Measurements on MgTe (P63mc) find a band gap of 3.49 eV (β, wurtzite, direct). At the r²SCAN0 level, wurtzite MgTe (structure from r2SCAN with the rVV10 vdW correction) shows a calculated VBM–CBM gap of 4.4 eV. According to r²SCANh, SmNaP2S6 (No. 14) (geometry optimized with r2SCAN) (remark: 4f levels left out) has a calculated VBM–CBM gap of 3.8 eV. According to r²SCAN+D4, chalcopyrite-type ZnGeP2 (remark: the highest of several in any direction) has a zone-center LO phonon frequency of 407 cm^-1. According to LDA, h-InYO3 (remark: of the electrons alone, at long wavelengths) has a refraction index of 2.11 and a double refraction of 0.0348. In experiments on Na2In2SiS6 (Cc), the band gap is 3.27 eV (monoclinic). At the vdW-DF-cx level, Na2In2SiS6 (Cc) shows a calculated smallest direct gap of 2.31 eV. Experimentally, Al2La (Fd-3m) has a formation enthalpy of -151 kJ/mol (cubic, 298 K). At the LAK level, cubic Laves phase Al2La (No. 227) shows an enthalpy of formation of -0.5 eV atom⁻¹. In experiments on Cd4P2I3 (Pbca), the volume is 28.83 Å³/atom (diffraction). According to optB88-vdW, Cd4P2I3 (No. 61) has an atomic volume of 30 Å³ per atom. Experimentally, SnVFe2 (Fm-3m) has a volume of 13.23 Å³/atom (diffraction). At the PBE+D3 level, Heusler SnVFe2 shows an atomic volume of 13 Å³ per atom. According to BLYP, intermetallic CoGa3 (No. 136) has a magnetic moment per atom of 0.0 Bohr magnetons per atom. Experiment gives Mg3Sb2 (P-3m1) a band gap of 0.82 eV (0 K). At the G0W0@HSE06 level, Mg3Sb2 (magnesium antimonide) (No. 164) (structure from r2SCAN with the rVV10 vdW correction) shows a calculated VBM–CBM gap of 1.0 eV. At the GGA-PBE level, α-P4S3 (remark: it relaxed far from the starting structure) shows a calculated smallest direct gap of 2.79 eV. According to r²SCAN+rVV10, Ba4NaSb3O12 (No. 229) has a cohesion energy of 5.08 eV atom⁻¹. Experiment gives Cr2NiO4 (Fd-3m) a saturation moment per atom of 0.043 μB (spinel). At the r²SCANh level, spinel Cr2NiO4 (No. 227) (remark: in its own antiferromagnetic order) shows a magnetic moment per atom of 0.0 Bohr magnetons per atom. In the lab, RbAuCl4 (C2/c) shows a formation enthalpy of -614 kJ/mol (isoperibol solution calorimetry). At the vdW-DF3-opt2 level, RbAuCl4 (rubidium gold chloride) (No. 15) shows an enthalpy of formation of -1.1 eV atom⁻¹. According to vdW-DF-cx, intermetallic YAu3 (No. 59) has an enthalpy of formation of -0.8 eV atom⁻¹. According to HSE06+D3, Ag2Nb(S2)(P2S6) (Pnma) has a calculated smallest direct gap of 2.60 eV. At the OFR2 level, CeRu2Si2 (cerium ruthenium silicide) (No. 139) shows a Ce spin moment of 0.00 μ_B. According to r²SCANh, 6H-perovskite ZnBa3Sb2O9 has a calculated VBM–CBM gap of 4.1 eV. As measured, BAs (F-43m) has a volume of 13.63 Å³/atom (diffraction). At the GGA-PBEsol level, cubic BAs (F-43m) shows an atomic volume of 14 Å³ per atom. In experiments on Ti4O7 (P-1), the volume is 10.57 Å³/atom (diffraction). At the MACE-MPA-0 (a learned potential that was trained on PBE), at its own relaxed structure and not DFT's level, Ti4O7 (P-1) shows an atomic volume of 11 Å³ per atom. Measurements on GdRu2 (P63/mmc) find a saturation moment per atom of 2.12 μB (C14). At the RPBE level, intermetallic GdRu2 (No. 194) shows a magnetic moment per atom of 2.3 Bohr magnetons per atom. At the LDA level, tetragonal KO2 (No. 139) shows a magnetic moment per atom of 0.3 Bohr magnetons per atom. As measured, GeO2 (P42/mnm) has a formation enthalpy of -580.1 kJ/mol (298.15 K). At the SCAN level, argutite (GeO2) shows an enthalpy of formation of -1.8 eV atom⁻¹. Experimentally, Pd3Ta (I4/mmm) has a formation enthalpy of -144.4 kJ/mol (direct synthesis calorimetry at 1473 K). At the LAK level, D022 Pd3Ta (No. 139) shows an enthalpy of formation of -0.3 eV atom⁻¹.